First-principles data

Calculations on BrClPb (space group #129) with GGA-PBEsol yield a lowest q = 0 optical phonon frequency ν_opt (minus sign if imaginary) of -61.99 cm-1.
Calculations on HgMgS2 (space group #160) with GGA-PBEsol yield a harmonic mean of the directional hole effective masses of 0.265 m_e, a shear modulus (VRH average) of 16.51 GPa, an E_VRH of 45.27 GPa, a C11 of 88.88 GPa and a C12 of 49.70 GPa.
With GGA-PBEsol, we obtain for GaN2Sc (space group #115) a cell volume per atom of 12.8 Å3/atom.
As measured, unstrained PdCu (Pm-3m) has a volume of 13.34 Å³/atom (diffraction). Calculations on B2 PdCu (space group Pm-3m) (+2.4% biaxial strain in the (001) plane) with r²SCAN yield a cell volume per atom of 13.4 Å3/atom.
Calculations on tetragonal C2La (space group #139) (external pressure of 12 GPa) with GGA-PBEsol (remark: without LO-TO splitting) yield a highest Γ-point phonon frequency of 1682 cm-1.
Calculations on Li2ZrN2 (space group P-3m1) (+0.8% biaxial strain in the (0001) plane) with LDA yield a cell volume per atom of 9.8 Å3/atom.
Calculations on rock-salt SeY (space group #225) with GGA-PBEsol (remark: without LO-TO splitting) yield a highest Γ-point phonon frequency of 213 cm-1.
With RPBE+D3, we obtain for hcp Cd (space group #194) (ε_biax = +1.5% in the (10-10) plane) (remark: doubtful) a near-Fermi-level density of states (DOS, window half-width ≈ 0.2 eV) of 0.315 states/eV per atom and a strain energy of 1.696 meV/atom.
Calculations on cristobalite-type BPO4 (space group I-4) (+3% biaxial strain in the (100) plane) with r²SCAN (remark: doubtful) yield a smallest first-neighbour distance of phosphorus of 1.529 Å and a maximum distance from P to its first-shell neighbors of 1.533 Å.
Measurements on BN (F-43m) find a thermal conductivity of 760 W/(m K) (cubic, 300 K). Calculations on cubic BN with GGA-PBEsol yield an isotropic average of the lattice thermal conductivity tensor at room temperature of 870.6 W/(m·K) and an orientation-averaged phonon thermal conductivity at room temperature for isotopically pure material of 1831 W/(m·K).
Experiment gives C (Fd-3m) at ambient pressure a volume of 5.67 Å³/atom (283 K, diffraction). With LDA, we obtain for C (space group #227) (external pressure of 20 GPa) a cell volume per atom of 5.3 Å3/atom.
In the lab, AlSb (F-43m) shows a Poisson's ratio of 0.268 (isotropic average of measured elastic constants), a longitudinal speed of sound of 4.91 km/s, a transverse speed of sound of 2.84 km/s and a Debye temperature of 292 K (zincblende, 300 K). Calculations on AlSb with GGA-PBEsol yield a νH of 0.273, a longitudinal acoustic velocity (polycrystalline average) of 4.683 km s⁻¹, a transverse elastic wave velocity in the polycrystal of 2.616 km s⁻¹ and a Debye temperature from elastic wave velocities of 281.1 K.
Calculations on KLaS2 (space group R-3m) (at 3 GPa) with HSE06@PBE yield a theoretical minimum direct band gap of 3.687 eV.
With LDA, we obtain for C3Nb2Ti (space group #164) a near-Fermi-level density of states (DOS, window half-width ≈ 0.2 eV) of 0.335 states/eV per atom.
Calculations on Cd2SSe (space group #115) with RPBE yield an electron effective mass of 0.11 m_e.
Experiment gives Al2Cu (I4/mcm) a volume of 14.96 Å³/atom (diffraction). Calculations on Al2Cu (space group #164) with GGA-PBE yield a cell volume per atom of 14.8 Å3/atom.